Formula; Space group; Case; Functional; Remark; Result; experiment
cadmium aluminum indium selenide Cd₂AlIn₃Se₈; R-3m, #166; -; BEEF-vdW; doubtful; direction-averaged hole mass m_h (harmonic mean) 0.926 m_0; -
Y₃PdIn₅ intermetallic; P-62m, #189; +1.5% uniaxial strain along [1-100], other dimensions held; r²SCAN; -; "electronic density of states near the Fermi level (within about 0.2 eV) 0.301 states/eV per atom; strain-induced change in total energy 2.084 meV per atom; axial stress under uniaxial loading (tensile positive) 1.831 GPa"; -
TaMoCo₅Ni intermetallic; P4/mmm, #123; -; PBEsol+SOC; -; "electronic density of states near the Fermi level (within about 0.2 eV) 0.807 states/eV per atom; largest on-site spin moment 0.305 Bohr magnetons; highest atom-resolved orbital moment m_L in absolute value 0.010 Bohr magnetons"; -
Hf2NiSi2; C2/m; -1.2% biaxial strain in the (001) plane; PBEsol; -; V/N 15.1 Å³/atom; -
GeBi₂Se₂Te₂; R-3m, #166; -; r²SCAN; -; E_f 0.03 eV/atom; -
Ru2Al3; I4/mmm; +1.5% uniaxial strain along [100], other dimensions held; HSE06; -; calculated energy band gap 0.00 eV; -
BaCa3Se4; I4/mmm; -; PET-OMAD-S (machine-learned potential); -; V/N 28.2 Å³/atom; -
manganese cobalt gallium silicide Mn₄Co₂GaSi; P-4m2, #115; +1.2% biaxial strain in the (001) plane; MS-PBEl; doubtful; magnetic moment per atom 0.62 μ_B/atom; -
titanium molybdenum tantalum silicide TiMo₂TaSi₄; Pmm2, #25; +2.4% biaxial strain in the (100) plane; sX-LDA; -; electronic density of states near the Fermi level (within about 0.2 eV) 0.345 states/eV per atom; -
zirconium selenide Zr₃Se; Cmcm, #63; +3% uniaxial strain along [010]; HSE06; -; calculated energy band gap 0.00 eV; -
Mg₂CdBN₃; P6₃/mmc, #194; -; PET-OMAD-S (machine-learned potential); -; V/N 13.6 Å³/atom; -
lanthanum iridium germanide LaIrGe₃; I4mm, #107; -; r²SCAN; -; "crystal density 9.127 g/cm^3; mean nearest-neighbour distance 2.596 Å; a-axis lattice constant 4.449 Å; c-axis lattice parameter 10.09 Å; ⟨d⟩ from the Ir site to its 5 NNs 2.449 Å"; a = 4.434 Å (single crystal, 300 K, single-crystal X-ray diffraction)
chromium oxide Cr₆O; P-31m, #162; -; PBEsol; -; E_f -0.14 eV/atom; -
Mg₂GeSn₃O₆; Cm, #8; -; r²SCAN+D3(BJ); -; calculated energy band gap 1.64 eV; -
zirconium molybdenum tin sulfide ZrMoSn₂S₈; C2/m, #12; -; LDA; -; electronic density of states near the Fermi level (within about 0.4 eV) 0.465 states/eV per atom; -
CO₂; Pnma, #62; at 4 GPa; PET-MAD-S 1.6+D3(BJ) (machine-learned potential); -; lowest optical phonon frequency at Γ (imaginary shown as negative) 65.51 cm^-1; -